DFT results

Q: What does LDA give for KGeTe3 [P-1]?
A: The electron effective mass is 0.58 electron masses.

Q: What does WC give for a neutral Y_{Te} center in Y5SnTe4 [I4/m] (30-atom supercell)?
A: The density of states within about 0.4 eV of the Fermi level is 0.532 states/eV per atom.

Q: What does PBEsol give for Ru4Rh5 [I4/mmm]?
A: The formation energy is 0.01 eV per atom.

Q: What does mBEEF give for an Ir_{Si} center in cubic perovskite SrSiO3 (substitution level 1/8)?
A: The calculated widest gap near the Fermi level is 2.521 eV and the calculated gap between filled and empty levels is 0.000 eV.

Task: estimate the r²SCAN result for a neutral Vac_{P} center in InGa2PAs2 [Cm] (36-atom supercell).
Answer: mean outward shift of the defect site's first shell of neighbours -0.160 Å and largest shift of a host atom 0.888 Å

Task: estimate the PBEsol result for Ni substituting for Pd in PtPdCu6 [P4/mmm] (1 in 4).
Answer: substitution energy 0.55 eV

Q: What does v2-sregTM give for La6In2Sb [P-62m]?
A: The density of states within about 0.2 eV of the Fermi level is 1.240 states/eV per atom.

Task: estimate the BEEF-vdW result for MgC2 [C2/m].
Answer: hole mass (harmonic mean over directions) 1.551 m_e

Task: estimate the r²SCAN result for a Fe_{Ir} center in ZnIrF6 [R-3] (substitution level 1/4) (remark: doubtful).
Answer: calculated widest gap near the Fermi level 1.623 eV

Q: What does rSCAN give for an Ag_{Hf} center (8-fold site) in Hf5Ge3 [P63/mcm] (substitution level 1/20) (remark: doubtful: it includes the strain energy of another functional's geometry)?
A: The substitution energy is 1.99 eV.

As measured, Cu2HgGeS4 (high-temperature orthorhombic, Pmn21) has a band gap of 1.6 eV.
Q: What does CAM-B3LYP give for stannite Cu2HgGeS4 [I-42m]?
A: The calculated widest gap near the Fermi level is 3.847 eV and the calculated gap between filled and empty levels is 3.847 eV.

Task: estimate the BEEF-vdW result for a neutral Cu_{Ge} center in Cu2Ge [P4/nmm] (24-atom supercell).
Answer: density of states within about 0.4 eV of the Fermi level 0.349 states/eV per atom

Q: What does r²SCAN give for a Hg_{Ga} center (site 1 of 5) in Ga5AlP3As3 [P3m1] (substitution level 1/15)?
A: The substitution energy is 1.88 eV.

Q: What does r²SCAN give for a neutral Pt vacancy in Pt2Au13 [P-1] (30-atom cell, Au-rich)?
A: The formation energy is 0.49 eV.

Experimentally, SnS (orthorhombic distorted rocksalt) has a band gap of 1.1 eV.
Task: estimate the DD-RSH-CAM+SOC result for SnS [P21/m].
Answer: calculated widest gap near the Fermi level 0.480 eV and calculated gap between filled and empty levels 0.480 eV

In experiments on undoped MgSiAs2 (I-42d), the optical gap is 1.83 eV (at an unstated temperature).
Q: What does LMBJ give for a Sn_{As} center in chalcopyrite MgSiAs2 (with 12.5% tin)?
A: The calculated widest gap near the Fermi level is 0.442 eV and the calculated gap between filled and empty levels is 0.442 eV.

Task: estimate the HSEsol result for an In_{Ge} center in Sr3GeO5 [I4/mcm] (substitution level 1/4).
Answer: calculated widest gap near the Fermi level 3.791 eV, calculated gap between filled and empty levels 0.000 eV, net spin moment of the cell 1 μB and largest spin moment on one atom 0.248 μB

Task: estimate the PBEsol result for a neutral Vac_{Lu} center in LuBiO4 [C2/c] (vs. pure elements, 24 atoms/cell) (remark: doubtful: the cell isn't fully relaxed).
Answer: formation energy 14.35 eV

Task: estimate the r²SCAN+D3(BJ) result for a neutral Bi vacancy in Ga2SbBi [P-4m2] (32-atom cell).
Answer: calculated gap between filled and empty levels 0.000 eV

Q: What does r²SCAN give for a neutral Vac_{Ge} center (site 1 of 3) in Ge5Se6 [C2/m] (33-atom supercell)?
A: The density of states within about 0.4 eV of the Fermi level is 0.407 states/eV per atom.

Task: estimate the PET-OMat-S (machine-learned potential) result for CaRhSb2 [P4/nmm].
Answer: lowest optical phonon at the zone centre (negative if imaginary) 13.45 cm⁻¹

Task: estimate the PBEsol result for Cs2GeBrCl4I [I4mm].
Answer: volume 31.9 Å³ per atom

Q: What does MACE-MPA-0 (machine-learned potential) give for GeCr2VSe4S2 [P1]?
A: The shear modulus (Hill average) is 30.34 GPa, the Young's modulus (Hill average) is 78.22 GPa, the highest zone-centre vibration of the computed cell is 268.4 cm⁻¹, the energy of mixing from GeCr2VSe6 and GeCr2VS6 in the R3 structure is 10.18 meV/atom, the Poisson's ratio (Hill average) is 0.289 and the longitudinal speed of sound in a polycrystal is 4.500 km/s.

Task: estimate the r²SCAN result for Ca4Al6O13 [I-43m].
Answer: calculated widest gap near the Fermi level 4.491 eV and calculated gap between filled and empty levels 4.491 eV